First-principles data

crystal & symmetry & case & theory & remark & result & experimental value \\
\hline
AgIrRu$_2$ & Pmmm, No. 47 & - & rSCAN & doubtful: it includes the strain energy of another functional's geometry & formation energy per atom 0.4 eV atom⁻¹ & - \\
smithsonite (ZnCO3) & R-3c & -3% biaxial strain in the (11-20) plane & PBE0 & - & calculated band gap 6.6 eV & - \\
ZrTa2W3 & P2/m & - & r2SCAN & - & V/N 17 Å³/atom & - \\
Cu$_2$MgSe$_2$ & R$\bar{3}$m, No. 166 & - & r2SCAN & - & V/N 18 Å³/atom & - \\
ZnPt$_3$CaSr & R3m, No. 160 & - & HSE06 & without LO-TO splitting & highest phonon wavenumber at q = 0 (without LO–TO splitting) 216 1/cm & - \\
Na3EuBi2S6 & C2/m & - & r2SCAN & - & formation energy per atom -1.2 eV atom⁻¹ & - \\
ordered Hf$_{0.25}$Zr$_{0.75}$O$_2$ & P1, No. 1 & - & PBEsol & doubtful & m$_e$* 1.86 m_0 & - \\
Lu3N2 & P-3m1 & - & HSEsol+SOC & - & V/N 16 Å³/atom & - \\
Pt$_3$Ta$_2$ & I4/mmm, No. 139 & - & PBEsol & - & bulk elastic modulus 266 GPa & - \\
SnZnKRb & P2$_1$/m, No. 11 & +3.6% biaxial strain parallel to (001) & DD-r2SCANH & doubtful: the k-points may have missed a band edge, or a crossing of bands & calculated E$_g$ (direct) 1.227 eV & - \\
wurtzite AlSb & - & -1.5% biaxial strain parallel to (0001) & r2SCAN & - & lattice strain perpendicular to the (0001) planes 0.671 % & - \\
BiAuS$_2$ & R$\bar{3}$m, No. 166 & -0.75% biaxial strain parallel to (0001) & N12 & - & energy relative to the unstrained structure 0.670 meV/atom; direction-averaged in-plane stress σ$_{ip}$ (positive for tension) -0.367 GPa & - \\
Cu$_2$MgSiSe$_4$ & Pmn2$_1$, No. 31 & -2.4% uniaxial deformation along [010] & r2SCAN & - & unit-cell edge length a 8.039 Å; lattice constant b 6.619 Å; cell length c 6.542 Å; mass per unit volume 4.726 g/cm³; average nearest-neighbour interatomic distance 2.351 Å; shortest Mg nearest-neighbour distance 2.549 Å & Cu2MgSiSe4 (Pmn21): a = 7.953, b = 6.797, c = 6.507 Å (single crystal, 293 K, single-crystal X-ray diffraction, on the paper's own axes); unstrained Cu2MgSiSe4 (orthorhombic, Pmn21): density 4.676 g/cm³ (single crystal, calculated from X-ray cell) \\
RuMo$_3$CN$_3$ & Pm, No. 6 & - & PBEsol & - & electronic density of states near the Fermi level (within about 0.2 eV) 0.387 states/eV per atom & - \\
InGa$_3$AsSb$_2$P & Pm, No. 6 & - & PET-OMAD-S (machine-learned potential) & - & lowest optical-branch frequency at the BZ center (negative for an imaginary mode) 47.67 1/cm & - \\
Ca3ZnO4 & Cmmm & -0.8% uniaxial strain along [001] & r2SCAN & - & energy relative to the unstrained structure 0.370 meV/atom; applied uniaxial stress (σ > 0 for tension) -1.192 GPa & - \\